Calculated properties

## Ag₁₆O₄₈ReTa₁₅ [R3̄]
r²SCAN results
formation enthalpy: -2.16 eV atom⁻¹

## Sc2Hf2N3 [C2/m]
r²SCAN results
formation enthalpy: -1.79 eV atom⁻¹

## Cu₃Pt [C2/m]
r²SCAN results
formation enthalpy: -0.12 eV atom⁻¹
experiment: Cu3Pt (Pm-3m): formation enthalpy -43.19 kJ/mol (powder, direct synthesis calorimetry)

## GeSiO4 [Cmcm]
HSE06 results
formation enthalpy: -2.13 eV atom⁻¹

## Ag₄LaZn₂ [I4/mmm]
r²SCAN results
formation enthalpy: -0.20 eV atom⁻¹

## La3Ag4In4 [Immm]
r²SCAN results
formation enthalpy: -0.43 eV atom⁻¹

## BrOSb [P4/nmm]
HSE06+D3 results
formation enthalpy: -1.01 eV atom⁻¹

## BaCuSiTe₃ [Pc]
r2SCAN+rVV10 results
formation enthalpy: -0.79 eV atom⁻¹

## O₅Ti₂V [C2/c]
r2SCAN+U+rVV10 results
formation enthalpy: -3.05 eV atom⁻¹

## orthorhombic Cu₂GeSe₃ [Imm2]
r2SCAN+rVV10 results
formation enthalpy: -0.28 eV atom⁻¹
experiment: formation enthalpy -173.9 kJ/mol, or -0.3004 eV/atom (298 K, EMF)

## AsSc₂Se [R3̄m]
PBEsol results
formation enthalpy: -1.60 eV atom⁻¹

## GeSSe [I2₁2₁2₁]
r²SCAN results
formation enthalpy: -0.35 eV atom⁻¹

## PdZn₃ [Pm3̄m]
r²SCAN results
formation enthalpy: -0.35 eV atom⁻¹

## N₁₁Nd₃Si₆ [P4bm]
r²SCAN results
formation enthalpy: -1.51 eV atom⁻¹

## LuMo₆O₇₂Y₃₅ [P1]
r²SCAN results
formation enthalpy: -3.56 eV atom⁻¹

## CTa₂Zn [P6₃/mmc]
r²SCAN results
formation enthalpy: -0.45 eV atom⁻¹

## CuLiO₆Ta₂ [R3]
r²SCAN results
formation enthalpy: -2.59 eV atom⁻¹

## Al₄Au₆Ca [P6̄m2]
r²SCAN results
formation enthalpy: -0.50 eV atom⁻¹

## Th4C2O [R-3m]
r²SCAN results
formation enthalpy: -1.14 eV atom⁻¹

## GeN₂Zr₃ [P6₃/mmc]
r²SCAN results
formation enthalpy: -1.49 eV atom⁻¹

## K₂Pt₃Se₆Sn [P3̄m1]
r2SCAN+rVV10 results
formation enthalpy: -0.76 eV atom⁻¹

## Ca₂GaNSn [P2₁/m]
r²SCAN results
formation enthalpy: -0.74 eV atom⁻¹

## GeNi₂Sc [P6₃/mmc]
r²SCAN results
formation enthalpy: -0.64 eV atom⁻¹

## AuLaPb [P6₃/mmc]
r²SCAN results
formation enthalpy: -0.78 eV atom⁻¹

## GdBiSe3 [Pnma]
r2SCAN+rVV10 results
formation enthalpy: -1.25 eV atom⁻¹

## NdZn₁₁ [I4₁/amd]
r²SCAN results
formation enthalpy: -0.26 eV atom⁻¹

## Cr₃O₈Rb [C2/m]
HSE06 results
formation enthalpy: -1.77 eV atom⁻¹

## Co₂InY [Pmma]
r²SCAN results
formation enthalpy: -0.29 eV atom⁻¹

## Bi₂La₅O₁₂ [C2/m]
r²SCAN results
formation enthalpy: -2.79 eV atom⁻¹

## Ba₃O₉Sb₂Sr [P6₃/m]
r²SCAN results
formation enthalpy: -2.54 eV atom⁻¹

## Mg3Hg2Se5 [I-4m2]
r2SCAN+rVV10 results
formation enthalpy: -0.95 eV atom⁻¹

## La5Ge2C2 [Pbam]
r2SCAN+rVV10 results
formation enthalpy: -0.67 eV atom⁻¹